Computed values

mercury zinc manganese selenide (Hg₈Zn₃MnSe₁₂) (P1, #1) by HSE06 => calculated electronic band gap 0.67 eV
Ag₂MgSiSe₃S (Cm, #8) by r2SCAN => compression modulus 56 GPa
Ga3Nb12SbO36 (Cm) by r2SCANh => volume 12.4 A^3/atom
Zr₂Co₂Zn intermetallic (Immm, #71) by BEEF-vdW => volumetric mass density 7.56 g cm⁻³, energy above the lowest-energy combination of other phases 10 meV atom⁻¹, DOS(E_F) 1.01 per eV per atom
CsK₂ intermetallic (Fd3̄m, #227), (110) slab by RPBE => surface formation energy 0.08 J m⁻²
Zn₄Fe₄Rh₃TiO₁₆ (P1̄, #2) by r2SCAN+U => maximum local moment m_max 4.00 μ_B, magnetization 0.00 T, energy advantage of parallel spin alignment over the best alternative arrangement -6 meV per magnetic atom
rubidium mercury cadmium iodide (Rb₂₄HgCd₇I₄₀) (I4̄m2, #119) by HSEsol => calculated electronic band gap 3.23 eV
Zn₂GeSiN₄ (Pmn2₁, #31) by HSE06 => formation energy per atom -0.53 eV atom⁻¹
1T-NiTe2 (P-3m1) by vdW-DF-cx => calculated electronic band gap 0.00 eV; vs experimental value: band gap 0 eV (a metal, no gap)
beta-gallium(III) oxide (C2/m, #12), Fe-for-Ga substitution by the study of a defect in HSE06 (with r2SCAN's lattice and size correction) => E_C − E_D (HSE06) 3.72 eV, E_A − E_VBM of the defect (HSE06) 3.66 eV, ionisation energy of the defect's deepest level with respect to the nearer band edge (HSE06) 0.55 eV
CuIn5S8 (F-43m) by r2SCAN => calculated electronic band gap 0.38 eV; vs experimental value: CuIn5S8 (alloy, Fd-3m): band gap 1.28 eV (300 K, photoresponse edge of a surface barrier)
barium aluminum germanide (BaAlGe) (P6̄m2, #187) by r2SCAN+rVV10 => formation energy per atom -0.59 eV atom⁻¹
ilmenite-type sodium bismuthate(0001) surface by band alignment in G0W0 (on r2SCAN's bands) => E_vac − E_VBM at the G0W0 level 7.08 eV, electron affinity from one-shot GW 4.04 eV, G0W0 valence band offset (hole barrier) from InP at the most stable surface 1.09 eV, G0W0 limiting barrier height from InP 0.50 eV, G0W0 conduction band offset relative to InP for the most stable surface 0.50 eV
magnesium zinc nitride (Mg₈ZnN₆) (C222, #21) by HSE06 => formation energy per atom -0.46 eV atom⁻¹
zirconium selenide (Zr₃Se) (P4₂/n, #86), face: (0 0 1) by r2SCAN, with faces that a learned potential relaxed and DFT didn't => energy of formation of a 5 nm nanocrystal based on surface slabs optimised with an ML potential instead of DFT -0.512 eV atom⁻¹
MgVSi₂O₆ (C2/c, #15) by BEEF-vdW => volumetric mass density 3.30 g cm⁻³, energy above the lowest-energy combination of other phases 59 meV atom⁻¹
Zr2NbC3 (Pnma), (010) surface by the study of adsorption in HSE06+D4 (starting from r2SCAN's structures) => H* adsorption energy ΔE_ads (hybrid DFT, HSE06+D4) -0.42 eV, N* adsorption energy ΔE_ads (hybrid DFT, HSE06+D4) -0.23 eV, ΔE_H* − ΔE_N* at the HSE06-D4 level -0.20 eV
Be₂SnSiAs₄ (I4̄, #82) by r2SCAN => magnetization M 0.00 Bohr magnetons per atom
zinc titanium nitride (Pna2₁, #33), face: (0 1 0) by a search for surface states (r2SCAN+rVV10) (remark: may differ on a face or cut of like energy) => calculated total in-gap energy width of surface states 0.48 eV, calculated in-gap extent of occupied surface states above the bulk VBM 0.07 eV, calculated extension of empty surface states into the gap from the conduction band edge 0.41 eV
barium indium oxide (Ba₃In₂O₆) (I4/mmm, #139) by DD-r2SCANH with spin-orbit coupling => calculated electronic band gap 3.01 eV; vs experimental value: band gap 2.8 eV (tetragonal, powder)
Mg₂CdTeSe₂ (Cmc2₁, #36) by r2SCAN+rVV10 => magnetization M 0.00 Bohr magnetons per atom
zinc beryllium sulfide (ZnBe₂S₃) (Cmc2₁, #36) by DD-r2SCANH with spin-orbit coupling => calculated electronic band gap 5.33 eV
bismuth indium oxide (BiInO₄) (Cmmm, #65) by HSEsol => magnetization M 0.00 Bohr magnetons per atom
Na₆MgZr₃Si₂O₈(PO₄)₄(100) surface (P1, #1) by r2SCAN+rVV10 => surface formation energy 0.97 J m⁻²
lutetium titanium oxide (Lu₂TiO₅) (Cmcm, #63) by HSE06 => formation energy per atom -3.48 eV atom⁻¹
platinum selenide (PtSe) (P4₂/mmc, #131) by HSE06 => calculated electronic band gap 0.93 eV
lead(II) oxide (Pmn2₁, #31) by the RPA on parting layers (on PBEsol's orbitals, with r2SCAN+rVV10's spacing and relaxation) => RPA interlayer binding energy 20.0 meV/Å^2
strontium calcium nitride (SrCaN) (R3m, #160) by r2SCAN => volume 26.7 A^3/atom
In₂Te₂S (Imm2, #44) by the study of doping limits (r2SCAN, against HSE06's band edges) => Fermi-level limit for hole doping, measured upward from the top of the valence band 0.60 eV
titanium tritelluride(103̄) surface (P2₁/m, #11) by rev-vdW-DF2 (remark: perhaps lowered by a distortion) => surface formation energy 0.29 J m⁻²
Mn₄Fe₃Al intermetallic (C2/m, #12), (001) slab by r2SCAN => surface formation energy 2.14 J m⁻²
β-Ta₃Ge by r2SCAN => volumetric mass density 14.81 g cm⁻³, energy above the lowest-energy combination of other phases -39 meV atom⁻¹, cohesive energy 7.27 eV atom⁻¹, DOS(E_F) 0.47 per eV per atom; vs experimental value: Ta3Ge (Fe3P type, I-4): density 14.83 g/cm³ (X-ray density, X-ray powder diffraction)